Computed values

Q: What does PBEsol give for UNi2 [Cmcm]?
A: The mean atomic volume is 14.7 Å^3/atom.
Measurements on UNi2 (P63/mmc) find a volume of 14.69 Å³/atom (diffraction).

Task: estimate the PBEsol result for YScSi [I4/mmm].
Answer: formation energy -0.70 eV per atom

Q: What does PBEsol+DMFT give for CrMoIr2 [P2/m]?
A: The largest paramagnetic-state d-shell local moment at long times is 0.421 μB, the largest unscreened (instantaneous) d-shell local moment is 2.080 μB and the quasiparticle mass renormalization is 1.234.

Task: estimate the HSE06+D3 result for SnSc6Te10 [R-3m] (-1.5% biaxial strain in the (0001) plane).
Answer: calculated energy band gap 0.55 eV

Task: estimate the r2SCAN result for In2Ga5P7 [R3m] (+3% uniaxial strain along [0001]).
Answer: CBM effective mass 0.10 m₀

Q: What does PBEsol+SOC give for PdNi2CoIn2 [Cmmm]?
A: The electronic DOS in a window of about ±0.2 eV centered on the Fermi energy is 1.042 states/eV per atom, the maximum spin magnetic moment on a single atom is 2.085 μB and the highest atom-resolved orbital moment mL in absolute value is 0.249 μB.

Q: What does PBEsol give for Sn3CuAg2 [R-3c]?
A: The formation energy is 0.00 eV per atom.

Task: estimate the mBJ result for YGeTaO6 [P312] (-3% biaxial strain in the (0001) plane, other dimensions held).
Answer: optical transition energy (median) 11.21 eV

Q: What does mTASK give for ordered K2LiAl0.5Ga0.5P2 [I222] (at 4 GPa)?
A: The calculated energy band gap is 3.29 eV.

Q: What does PBEsol give for LaMnSiN [P4/nmm] (-1.2% uniaxial strain along [001])?
A: The unit cell dimension a is 3.785 Å, the c-axis lattice parameter is 8.457 Å, the theoretical density is 6.468 g/cm^3, the average nearest-neighbour interatomic distance is 2.079 Å, the minimum distance from Si to its nearest neighbors is 1.778 Å and the largest Si–ligand distance in the first coordination shell is 1.778 Å.

Task: estimate the HSE12s result for CuAuLi8 [I41/a] (+1% biaxial strain in the (001) plane).
Answer: electronic DOS in a window of about ±0.4 eV centered on the Fermi energy 0.339 states/eV per atom

Q: What does PBEsol give for Hf2InN [R-3m] (+2% uniaxial strain along [11-20])?
A: The electronic DOS in a window of about ±0.2 eV centered on the Fermi energy is 0.408 states/eV per atom, the avg. Fermi velocity vF is 4.356 10⁵ m/s, the energy relative to the unstrained structure is 4.476 meV atom⁻¹ and the σ_uniaxial (tensile > 0) is 4.055 GPa.

Q: What does r2SCAN give for W2B (ditungsten boride) [I4/mcm] (-0.75% uniaxial strain along [001])?
A: The average lateral strain is 0.244 %.

Q: What does r2SCAN give for LaPtGa2 [Cmmm]?
A: The mean atomic volume is 21.3 Å^3/atom.

Q: What does PBEsol give for CdHg3Zn3Te7 [R3m]?
A: The reflectance R at λ = 589 nm is 37.70 %, the refractive index at 589 nm is 3.630, the optical extinction coefficient at a wavelength of 589 nm is 1.368, the refractive index at 193 nm is 1.206 and the optical extinction coefficient at a wavelength of 193 nm is 2.300.

Task: estimate the r²SCAN+D3(BJ) result for C6Br3F3 [C2/c].
Answer: CBM effective mass 0.74 m₀